Calculated properties

FeSi22O44(PO4) (space group P1, no. 1); r2SCAN; energy relative to competing phases 27 meV atom⁻¹
SrB2S4 (space group R-3, no. 148); r2SCAN; magnetic moment per atom 0.00 μB per atom
Zn5In4Ga4S17(100) surface (space group I-4, no. 82); r2SCAN+rVV10; surface energy σ 0.65 J/m²
HfNbS3 (space group C2/m); r2SCAN; cell volume per atom 19.3 Å³ per atom
ScHf6TiN10 (space group P-1); r2SCAN; computed energy gap 0.05 eV
SrTa2O6 (space group P4/mmm); r2SCAN; enthalpy of formation -3.27 eV/atom
Sn(NO3)4 (space group P21/c, no. 14), neutral missing O atom (v_O); r2SCAN+rVV10; change in total supercell magnetisation on introducing a vacancy 0.00 μB
thulium(III) telluride (space group Fddd, no. 70), H interstitial (H_i); r2SCAN, against HSE06's band edges (remark: 4f levels left out); EC − ED 0.59 eV; energy of the defect's acceptor level (E_VBM = 0) 0.62 eV; deepest defect level measured from the nearest band edge 0.59 eV
Li2WO4·H2O (space group Ama2); r2SCAN; shear modulus 12 GPa; modulus of elasticity 30 GPa
LiTl2ZnAlS4 (space group C222); r2SCAN; cell volume per atom 22.0 Å³ per atom
NaAl2O2N (space group P63/mmc); r2SCAN; shear modulus 125 GPa; modulus of elasticity 303 GPa
MoSeCl (space group P-1, no. 2), H interstitial (H_i); r2SCAN+rVV10, against HSE06's band edges; deepest defect level measured from the nearest band edge 0.67 eV; EC − ED 0.98 eV; energy of the defect's acceptor level (E_VBM = 0) 0.72 eV; ΔE_form(H_i, q = +1) at the VBM 1.61 eV
tin dioxide (space group Pbca, no. 61); r2SCAN; cell volume per atom 12.7 Å³ per atom [experiment: SnO2 (P42/mnm): volume = 11.91 Å³/atom (diffraction)]
MgMn2P2 (space group P-3m1); r2SCAN; K0 69 GPa
scheelite thorium germanate; HSE06; computed smallest direct band-gap energy Eg,dir 6.13 eV; theoretical density 8.05 g/cm3 [experiment: density = 7.98 g/cm³ (scheelite (α), directly measured density)]
Sr3CdO4 (space group I-43m); r2SCAN; shear modulus 53 GPa; modulus of elasticity 135 GPa